{"compound": "CoNi", "space_group": "P4/mmm", "system": "+1.5% biaxial strain in the (001) plane", "method": "r2SCAN", "density of states N(E) averaged over approximately EF ± 0.2 eV [states/eV per atom]": 0.947, "spin polarisation of the electronic states near the Fermi level [%]": -73.02, "highest spin magnetic moment among all atomic sites [μB]": 1.909, "measured": "unstrained CoNi (alloy, Fm-3m): ordered moment 1.8 μB (for Co, neutron diffuse scattering)"}
{"compound": "CsNbWO6", "space_group": "Imma", "system": "+3% biaxial strain in the (100) plane", "method": "PBEsol", "lattice parameter a [Å]": 7.228, "unit-cell edge length b [Å]": 7.597, "c-axis length [Å]": 10.73, "volumetric mass density [g cm⁻³]": 5.700, "mean NN distance [Å]": 2.096, "minimum first-shell distance around Cs [Å]": 3.340}
{"compound": "6H-SiC", "space_group": "P63mc", "system": "+2.4% biaxial strain in the (11-20) plane", "method": "GFN1-xTB (tight binding)", "direction-averaged hole mass mh (harmonic mean) [m_0]": 1.001, "measured": "unstrained SiC (6H, P63mc): hole mass 1 m_e"}
{"compound": "cassiterite (SnO2)", "system": "+1.2% biaxial strain in the (001) plane", "method": "PBEsol", "lattice parameter a [Å]": 4.830, "c-axis length [Å]": 3.191, "volumetric mass density [g cm⁻³]": 6.724, "mean NN distance [Å]": 2.073, "minimum first-shell distance around O [Å]": 2.073, "longest O bond length in the first coordination shell [Å]": 2.092, "measured": "unstrained SnO2 (tetragonal, P42/mnm): a = 4.738, c = 3.187 Å, density 7 g/cm³"}
{"compound": "Hf3SrBa2O9", "space_group": "P4/mmm", "method": "MACE-MPA-0 (machine-learned potential)", "G_VRH [GPa]": 97.21, "Hill-averaged Young's modulus [GPa]": 242.7, "elastic stiffness coefficient c11 [GPa]": 311.4, "elastic stiffness coefficient c12 [GPa]": 87.04, "elastic stiffness coefficient c13 [GPa]": 85.21, "elastic stiffness coefficient c33 [GPa]": 310.0}
{"compound": "NiLa2SiO6", "space_group": "P4/mmm", "method": "PBEsol", "remark": "not the ground state", "volumetric mass density [g cm⁻³]": 7.111, "mean NN distance [Å]": 1.968, "lattice parameter a [Å]": 3.734, "c-axis length [Å]": 7.714, "mean distance d_avg of the 2 nearest atoms from the O site [Å]": 1.888}
{"compound": "δ-Al3Ni2", "space_group": "P-3m1", "method": "PBEsol", "volumetric mass density [g cm⁻³]": 4.880, "mean NN distance [Å]": 2.420, "lattice parameter a [Å]": 4.001, "c-axis length [Å]": 4.869, "mean distance between the Al site and its first-shell neighbors [Å]": 2.605, "measured": "density 4.9 g/cm³, a = 4.036, c = 4.896 Å"}
{"compound": "InSc2N3", "space_group": "Immm", "system": "+2.4% biaxial strain in the (001) plane", "method": "PET-OMAD-S (machine-learned potential)", "remark": "without LO-TO splitting", "maximum zone-center phonon frequency (no LO-TO splitting) [cm-1]": 530}
{"compound": "NiFe5O8", "space_group": "R-3m", "system": "-1.5% biaxial strain in the (10-10) plane", "method": "PBE", "remark": "not the ground state; doubtful", "volume [Å^3/atom]": 9.7}
{"compound": "Pt3Al", "space_group": "Pm-3m", "method": "CHGNet 0.3.0 (machine-learned potential)", "bulk elastic modulus [GPa]": 200}
{"compound": "CO2", "space_group": "P6222", "method": "r2SCAN+D3(BJ)-ATM", "volume [Å^3/atom]": 8.0, "measured": "CO2 (Pa-3): volume 14.82 Å³/atom (150 K, diffraction)"}
{"compound": "MoTiC", "space_group": "I-4m2", "method": "PET-OMat-S (machine-learned potential)", "bulk elastic modulus [GPa]": 189}
{"compound": "τ-MnAl", "space_group": "P4/mmm", "method": "PBE", "volume [Å^3/atom]": 13.2}
{"compound": "PdCo3Si4", "space_group": "R3", "method": "GFN1-xTB (tight binding)", "G_VRH [GPa]": 54.80, "Hill-averaged Young's modulus [GPa]": 147.8, "elastic stiffness coefficient c11 [GPa]": 243.0, "elastic stiffness coefficient c12 [GPa]": 135.7, "elastic stiffness coefficient c13 [GPa]": 125.9, "elastic stiffness coefficient c33 [GPa]": 210.5}
{"compound": "Mo3W2Ta", "space_group": "Pm", "method": "r2SCAN", "density of states N(E) averaged over approximately EF ± 0.2 eV [states/eV per atom]": 0.414}
{"compound": "Si2CGe", "space_group": "I-42d", "method": "PBE0@PBE", "calculated Eg^dir [eV]": 1.744}